Calculated properties

According to LDA, a 2D sheet of hafnium zirconium sulfide (HfZrS4) (+1.6% uniaxial strain along a shortest lattice vector) has a hole mass (harmonic mean over directions) of 0.237 m_e. At the HSE06@PBE level, potassium silver tantalum sulfide (K2AgTaS4) (space group Fddd) shows a calculated band gap of 3.64 eV. According to PBEsol+D3(BJ), gallium nitride (GaN) has an elastic constant C33 of 372.6 GPa, an elastic constant C44 of 84.69 GPa, a Poisson's ratio (Hill average) of 0.268, a Vickers hardness (empirical estimate) of 15.24 GPa, a longitudinal speed of sound in a polycrystal of 7.199 km/s and a transverse speed of sound in a polycrystal of 4.053 km/s. In experiments on GaN (P63mc), the C33 is 387 GPa (wurtzite, 300 K), the C44 is 105 GPa (wurtzite, single crystal, bulk), the Poisson's ratio is 0.255 (isotropic average of measured elastic constants), the nanoindentation hardness is 15.5 GPa (wurtzite, 300 K), the longitudinal speed of sound is 7.8 km/s (from the single-crystal elastic constants) and the transverse speed of sound is 4.444 km/s (single crystal, average of measured single-crystal elastic constants). According to r2SCAN, cubic perovskite BaTiO3 (+0.75% biaxial strain in the (001) plane) has a calculated band gap of 2.09 eV. Experiment gives unstrained BaTiO3 (Pm-3m) a band gap of 3.41 eV (thermal gap from high-temperature equilibrium conductivity (above 600 C), conductivity minimum vs PO2). According to revPBE, intermetallic FeCoPdAu (space group Pmmm) (on the lattice of FeCoPdNi) has a density of states within about 0.2 eV of the Fermi level of 0.759 states/eV per atom, a mean Fermi velocity of 3.607 10⁵ m/s, a spin polarisation near the Fermi level of -66.81 % and a largest spin moment on one atom of 2.849 μB. At the PET-OMat-S (machine-learned potential) level, HfTi3C3N (space group R3m) (-1.5% biaxial strain in the (0001) plane) shows an energy relative to the unstrained cell of 7.943 meV/atom and a mean in-plane stress, positive in tension of -8.035 GPa. At the r2SCAN level, tantalum niobium oxide (TaNb3O8) (space group Pmmm) (+1.5% biaxial strain in the (001) plane) (remark: doubtful) shows an energy relative to the unstrained cell of 9.112 meV/atom. According to PET-OMat-S (machine-learned potential), titanium niobium germanide (Ti2NbGe6) (space group C222) (-1% biaxial strain in the (010) plane) has a volume of 16.0 Å³ per atom. According to PBE, manganese antimonide (Mn2Sb) (space group P4/nmm) (spins alternating (110) planes) (remark: doubtful: it includes the strain energy of another functional's geometry) has an energy relative to the ferromagnetic start of -139.1 meV per Mn atom. According to r2SCAN, barium indium tantalum oxide (Ba2InTaO6) (space group P4/mmm) (remark: doubtful) has a mean electron mass of 0.48 electron masses. At the HSE06@PBE level, lithium bismuth niobium oxide (Li2BiNbO6) (space group R-3) shows a calculated band gap of 2.69 eV. At the PBEsol level, NiPO3 (space group R3m) shows a volume of 11.4 Å³ per atom. According to PBEsol, cadmium platinum fluoride (CdPtF6) (space group R-3m) has a density of 5.426 g/cm³, a mean distance to the nearest neighbour of 1.994 Å and a lattice constant c of 6.166 Å. Experiment gives CdPtF6 (LiSbF6 type, R-3) a density of 6.28 g/cm³ (powder). At the PBE level, rock-salt YbSe (remark: doubtful) shows a volume of 25.7 Å³ per atom. When it is measured, the volume is 22.67 Å³/atom (diffraction). At the HSE06@PBE level, cadmium phosphide (CdP2) (space group P43212) (on the lattice of ZnP2) shows a calculated smallest direct gap of 2.099 eV. According to PET-OMat-S (machine-learned potential), Zr3Nb3SnSb (space group R3) has a volume of 20.6 Å³ per atom.